Simulation summary

Within GLLB-SC, a freestanding sheet of indium(II) selenide (InSe) (+2% in-plane biaxial strain) is found to have a mean electron effective mass of 0.20 m_e.
Within DFT (PBE), WC-type molybdenum monophosphide (-1.5% (0001) biaxial strain) is found to have a lattice constant a of 3.194 Å, a lattice constant c of 3.223 Å, a density of 7.403 g/cm³, a mean distance to the nearest neighbour of 2.449 Å, a shortest distance from Mo to its first shell of neighbours of 2.449 Å and a longest distance from Mo to its first shell of neighbours of 2.449 Å. Experimentally, unstrained MoP (P-6m2) has a density of 7.5 g/cm³. Experimentally, unstrained MoP (WC type, hexagonal, P-6m2) has a = 3.23, c = 3.207 Å.
Within HSE06@PBE, monoclinic GeSi₃O₈ in C2 (at a pressure of 4 GPa) is found to have a calculated band gap of 6.82 eV.
Within SevenNet-l3i5 (machine-learned potential), tetragonal In₂AgCuCl₈ in P4̄ (remark: doubtful: it relaxed to a cell whose proportions differ from the given one's by over 8%) is found to have a shear modulus (Hill average) of 1.94 GPa, a Young's modulus (Hill average) of 5.23 GPa, an elastic constant C11 of 8.10 GPa, an elastic constant C12 of 2.55 GPa, an elastic constant C13 of 5.62 GPa and an elastic constant C33 of 9.10 GPa.
Within DFT (PBE), hexagonal WAl in P6̄m2 is found to have a volume of 15.7 Å³/atom.
A freestanding sheet of molybdenum(IV) telluride (MoTe₂) (+1% in-plane biaxial strain) was studied in rev-vdW-DF2, where its lowest optical phonon at the zone centre (negative if imaginary) equals 114.5 cm⁻¹.
tetragonal PbTiO3 in P4mm (at 10 GPa) was studied in DFT (PBEsol), where its volume equals 11.6 Å³/atom. As measured, PbTiO3 (P4mm) at ambient pressure has a volume of 12.68 Å³/atom (298 K, diffraction).
Within DFT (r2SCAN), a freestanding sheet of WReSe₃Te (remark: doubtful) is found to have a work function of 4.51 eV.
monoclinic barium diazenide (BaN₂) in C2/c ([100] axis strained uniaxially by -3.6%) was studied in SCAN, where its density of states within about 0.2 eV of the Fermi level equals 0.489 states/eV per atom.
Within CHGNet 0.3.0 (machine-learned potential), tetragonal AuPt in P4/mmm is found to have a shear modulus (Hill average) of 26.55 GPa, a Young's modulus (Hill average) of 76.39 GPa, an elastic constant C11 of 264.2 GPa, an elastic constant C12 of 184.8 GPa, an elastic constant C13 of 192.7 GPa and an elastic constant C33 of 212.4 GPa.
Within DFT (PBEsol), hexagonal cadmium(II) sulfide (CdS) in P6₃mc is found to have a volume of 24.7 Å³/atom. Experiment gives CdS (F-43m) a volume of 24.81 Å³/atom (diffraction).
monoclinic zirconium(IV) chloride (ZrCl₄) in P2/c (at a pressure of 2 GPa) was studied in HSE06@PBE, where its calculated band gap equals 4.88 eV.
Within DFT (PBE), a freestanding sheet of InGaS₂ (-1% in-plane biaxial strain) is found to have a lowest optical phonon at the zone centre (negative if imaginary) of 54.09 cm⁻¹.
Within DFT (PBE), hexagonal Ag₃Cd in P6₃/mmc ([0001] axis strained uniaxially by +0.75%) is found to have a volume of 18.3 Å³/atom.
tetragonal AgCuAl₄ in P4/mmm was studied in DFT (r2SCAN), where its density of states within about 0.2 eV of the Fermi level equals 0.287 states/eV per atom.
monoclinic IrNi₃Si₄ in Pm (-1.5% (010) biaxial strain) was studied in GFN1-xTB (tight binding) (remark: doubtful: it relaxed to a cell whose proportions differ from the given one's by over 8%), where its volume equals 14.1 Å³/atom.
Within DFT (PBEsol), cubic BiTiO₃ in Pm3̄m (at a pressure of 4 GPa) is found to have a volume of 11.8 Å³/atom.
Within DFT (PBE), Cd4Ca4As3PCl4 in P-6m2 is found to have a volume of 28.9 Å³/atom.
Within DFT (r2SCAN), monoclinic Ta₃NbC₂ in Pm is found to have a volume of 13.9 Å³/atom.
CsGeFI2 in P4/mmm was studied in PET-MAD-S 1.6 (machine-learned potential), where its formation energy equals -1.49 eV/atom.
orthorhombic AlB₇P₈ in Fmm2 was studied in MACE-MPA-0+D3(BJ) (machine-learned potential), where its formation energy equals 0.16 eV/atom.
Within GFN1-xTB (tight binding), InGa4As5 in R3m is found to have a bulk modulus of 58 GPa.
Within DFT (PBE), cubic aluminium nitride (AlN) in Fm3̄m (at a pressure of 1.5 GPa) is found to have a volume of 8.4 Å³/atom. Experiment gives AlN (P63mc) at ambient pressure a volume of 10.43 Å³/atom (diffraction).
tetragonal Ga₂AlAs₃ in I4̄m2 was studied in PW91, where its mean electron effective mass equals 0.04 m_e.
Within DFT (r2SCAN), hexagonal tungsten trisulphide (WS₃) in P6/mmm (at a pressure of 4 GPa) is found to have a density of states within about 0.4 eV of the Fermi level of 0.482 states/eV per atom.
Within DFT (PBE), triclinic ZrHfTi₂O₈ in P1̄ (biaxially strained by +2% in the (001) plane, cell otherwise fixed) is found to have a hole mass (harmonic mean over directions) of 3.944 m_e, an energy relative to the unstrained cell of 11.50 meV/atom and a mean in-plane stress, positive in tension of 7.870 GPa.
Ag3Au in Pm-3m (on the lattice of Ag3In) was studied in WC (remark: doubtful), where its mean Fermi velocity equals 10.43 10⁵ m/s.
Within DFT (PBE), tetragonal Nb₃MoCo₈ in P4̄m2 is found to have a volume of 12.6 Å³/atom.
MoSiC2 in P3m1 was studied in DFT (LDA) (remark: doubtful), where its density of states within about 0.2 eV of the Fermi level equals 0.283 states/eV per atom.
trigonal Al₂PSb in P3m1 ([112̄0] axis strained uniaxially by -1.5%) was studied in DFT (LDA) (remark: doubtful: the gap is so narrow that the bands may be inverted), where its hole mass (harmonic mean over directions) equals 0.270 m_e.
1T-VTe2 in P-3m1 was studied in PBE+D3(BJ), where its lowest optical phonon at the zone centre (negative if imaginary) equals 108.6 cm⁻¹.
monoclinic CdZn₃Se₂Te₂ in Pm (at a pressure of 0.5 GPa) was studied in DFT (r2SCAN), where its calculated band gap equals 1.12 eV.